First-principles data

GGA-PBE gives a sheet of PtSSe a formation energy of -0.36 eV/atom.
MACE-MPA-0 (machine-learned potential) predicts that BaSrTiSnO6 in F-43m, #216 (remark: without LO-TO splitting) has a highest zone-center phonon frequency of 742 cm-1.
DFT-LDA predicts that 3C-carborundum has a calculated smallest direct gap of 4.500 eV. Measurements on it find a smallest direct gap of 6.0 eV (3C, 298 K).
PBE0 predicts that lithium tetrabromogallate (LiGaBr4) in Cmmm, #65 (on the lattice of LiAlBr4) has a calculated smallest direct gap of 3.132 eV.
PBE+D3(BJ) predicts that elemental selenium (Se) in P3121, #152 (+1% biaxial strain in the (0001) plane) has a strain normal to the (0001) plane of -0.511 %.
GGA-PBE gives La2CdS4 in Fd-3m, #227 a mean electron effective mass of 0.25 m_e.
GGA-PBE predicts that Y2AlN3 in C2/m (remark: doubtful) has a mean electron effective mass of 0.26 m_e.
MACE-MPA-0 (machine-learned potential) predicts that V3C2 in Pnma has a bulk modulus of 320 GPa.
GGA-PBEsol predicts that SnFe3Ge2 in P-6m2 (spins ferromagnetic) has a lattice constant a of 4.963 Å, a lattice constant c of 4.235 Å, a density of 7.931 g/cm³ and a mean distance to the nearest neighbour of 2.473 Å.
GGA-PBE gives YSi2TaO8 in I-4, #82 a formation energy of -2.90 eV/atom.
GGA-PBEsol predicts that Sr2MnS4 in I4/mmm (+3.6% biaxial strain in the (001) plane, other dimensions held) has a net magnetic moment of 0.47 μB/atom.
PET-OMAD-S (machine-learned potential) predicts that TaNb3N4 in P3m1, #156 has a lowest optical phonon at the zone centre (negative if imaginary) of 59.05 cm⁻¹.
GGA-PBE predicts that rock-salt InN in Fm-3m (remark: without LO-TO splitting) has a highest zone-center phonon frequency of 251 cm-1. Experimentally, InN (F-43m) has a highest zone-centre phonon of 457 cm⁻¹ (film, Raman scattering).
MACE-MPA-0 (machine-learned potential) gives W3Mo2CrN6 in C2/m, #12 a lowest optical phonon at the zone centre (negative if imaginary) of 112.3 cm⁻¹.
GGA-PBE gives ilmenite NaBiO3 in R-3 (remark: doubtful) a hole mass (harmonic mean over directions) of 6.012 m_e.
r2SCAN+rVV10 gives Y3Ag2AuMg3 in Amm2, #38 a density of states within about 0.2 eV of the Fermi level of 0.878 states/eV per atom.
GGA-PBE gives Er2Cr3Cu in Cmmm, #65 a formation energy of 0.29 eV/atom.
PET-OMat-S (machine-learned potential) gives AgAu4Pd in P-6m2, #187 a shear modulus (Hill average) of 17.36 GPa, a Young's modulus (Hill average) of 49.82 GPa, an elastic constant C11 of 170.3 GPa, an elastic constant C12 of 132.5 GPa, an elastic constant C13 of 75.56 GPa and an elastic constant C33 of 234.8 GPa.
MACE-MPA-0 (machine-learned potential) gives hexagonal close-packed elemental potassium a bulk modulus of 3 GPa. Experiment gives K (cubic, Im-3m) a bulk modulus of 3.33 GPa (298 K).
r2SCAN+D3(BJ)-ATM gives LaScAl2O6 in P4/mmm, #123 (on the lattice of LaYAl2O6) a calculated smallest direct gap of 2.880 eV.
rev-vdW-DF2+U gives Ni3SO6 in R3 (remark: not the ground state) a largest spin moment on one atom of 1.750 μB.
GGA-PBE predicts that RbCaInP2 in P-4m2 (remark: without LO-TO splitting) has a highest zone-center phonon frequency of 305 cm-1.
PBE0@PBE predicts that InAlAsP in Pmm2, #25 has a calculated band gap of 2.19 eV.
GGA-PBE predicts that V2Mo11Co13 in R-3m has a net magnetic moment of 0.09 μB/atom.
GGA-PBEsol predicts that GaAlB2N4 in Amm2 (+2% uniaxial strain along [100]) has a lattice constant a of 2.861 Å, a lattice constant b of 5.606 Å, a lattice constant c of 8.295 Å, a density of 4.353 g/cm³, a mean distance to the nearest neighbour of 1.697 Å and a shortest distance from Ga to its first shell of neighbours of 1.885 Å.
GGA-PBEsol gives MnFe3Pt2Pd2 in Pmmm, #47 a lattice constant a of 3.651 Å, a lattice constant b of 3.875 Å, a lattice constant c of 7.632 Å, a density of 12.70 g/cm³ and a mean distance to the nearest neighbour of 2.609 Å.
GGA-PBE predicts that Mn2PtZn in P4mm, #99 (remark: not the ground state) has a net magnetic moment of 1.65 μB/atom.
MACE-MPA-0 (machine-learned potential) predicts that ZnSnO2 in P4mm, #99 (remark: doubtful: it includes the strain energy of another functional's geometry) has a formation energy of -1.25 eV/atom.
r²SCAN predicts that BaSrZrTiO6 in Pmm2, #25 (+3% biaxial strain in the (001) plane) has an energy relative to the unstrained cell of 23.46 meV/atom and a mean in-plane stress, positive in tension of 8.806 GPa.
GGA-PBE gives Nb2Ta3Ru3 in R-3m, #166 (at 12 GPa) a lattice constant a of 5.882 Å, a lattice constant c of 12.79 Å, a density of 13.41 g/cm³, a mean distance to the nearest neighbour of 2.725 Å, a shortest distance from Ta to its first shell of neighbours of 2.725 Å and a longest distance from Ta to its first shell of neighbours of 2.941 Å.
SevenNet-0 (machine-learned potential) gives SrPbRu2O6 in P4/mmm, #123 a volume of 12.7 Å³/atom.
GGA-PBE predicts that rutile titanium(IV) oxide in P42/mnm, #136 (-1.2% biaxial strain in the (110) plane) has a hole mass (harmonic mean over directions) of 3.847 m_e, an energy relative to the unstrained cell of 5.807 meV/atom and a mean in-plane stress, positive in tension of -7.301 GPa. In experiments on unstrained TiO2 (anatase, I41/amd), the hole mass is 0.8 m_e.